MoSi2-type Zr2Pd / DFT-r2SCAN / atomic volume 20.0 Å³/atom; vs observed: volume 19.87 Å³/atom (diffraction)
cubic Pd3SnH [Pm-3m] / r2SCAN+rVV10 / atomic volume 13.2 Å³/atom
monoclinic ordered ZrI0.25Cl0.75 [Pm] / optB86b-vdW / atomic volume 24.5 Å³/atom
hexagonal NbSeS [P6_3/mmc] / DFT-PBE / atomic volume 24.6 Å³/atom